Calculated properties

Formula  Space group  Case  Method  Atomic volume [Å³/atom]  experimental value
MoAs₂  C2/m  [001] axis strained uniaxially by +3%  MACE-MPA-0 (machine-learned potential)  17.4  unstrained MoAs2 (C2): volume 16.77 Å³/atom (diffraction)